In experiments on HgI (I4/mmm) at ambient pressure, the volume is 35.39 Å³/atom (diffraction). r²SCAN+D4 predicts that mercurous iodide (HgI) (F-43m) (at 0.5 GPa) has a volume of 45.1 Å³/atom.
r²SCAN gives Zn2MnSrBaAs2O2 (I4mm) (+1% equibiaxial strain in (001)) a lattice constant a of 4.222 Å, a lattice constant c of 18.96 Å, a density of 5.823 g/cm³, a mean distance to the nearest neighbour of 2.447 Å, a shortest distance from Sr to its first shell of neighbours of 2.629 Å and a longest distance from Sr to its first shell of neighbours of 2.629 Å.
LDA gives W2N3 (P63/mmc) (at 1.5 GPa) a density of states within about 0.2 eV of the Fermi level of 0.422 states/eV per atom.
HSE06 predicts that rock-salt yttrium antimonide (Fm-3m) has a density of states within about 0.2 eV of the Fermi level of 0.098 states/eV per atom.
r²SCAN gives TiRhPtCu (Pmmm) (at 3 GPa) a lattice constant a of 3.512 Å, a lattice constant b of 3.859 Å, a lattice constant c of 4.020 Å, a density of 12.48 g/cm³, a mean distance to the nearest neighbour of 2.609 Å and a shortest distance from Ti to its first shell of neighbours of 2.609 Å.
PBEsol gives GaFe2Si (P4/mmm) a volume of 10.9 Å³/atom.
BEEF-vdW predicts that AgTlSe (P4/nmm) has a mean electron effective mass of 0.17 m_e.
PBEsol predicts that Pd5MnIn4 (P4/mmm) (remark: not the ground state) has a net magnetic moment of 0.41 μB/atom.
HSE06 predicts that Ta2BaSe2S4 (Cm) (at 1 GPa) has a volume of 27.3 Å³/atom.
r²SCAN+rVV10 predicts that SnZrHf2Te6S2 (P2/m) has a formation energy of -0.97 eV/atom.
vdW-DF-cx gives strontium nitride hydride (Sr2NH) (Fd-3m) (in the Sr2NF lattice) a theoretical smallest direct gap of 1.725 eV.
When GaS (3-layer polytype, R-3m) is measured, the band gap is 2.55 eV (film, room-temperature photoluminescence). rev-vdW-DF2 gives gallium(II) sulfide (GaS) (R-3m) (+2% equibiaxial strain in (10-10)) a theoretical band gap of 1.34 eV.
In experiments on VC (Fm-3m), the volume is 9.14 Å³/atom (diffraction). PBEsol predicts that cubic vanadium carbide has a volume of 8.8 Å³/atom.
PBEsol gives Co4CuAg (P4/mmm) a volume of 11.7 Å³/atom.
PBEsol0 predicts that Be4Zn2Se5Te (P3m1) (+1% biaxial strain in the (0001) plane) has a theoretical smallest direct gap of 3.473 eV.
HSE06 predicts that VRbBr6 (F-43m) (+4.5% [001] uniaxial strain) has a density of 3.391 g/cm³, a mean distance to the nearest neighbour of 2.580 Å, a shortest distance from V to its first shell of neighbours of 2.414 Å and a longest distance from V to its first shell of neighbours of 2.431 Å.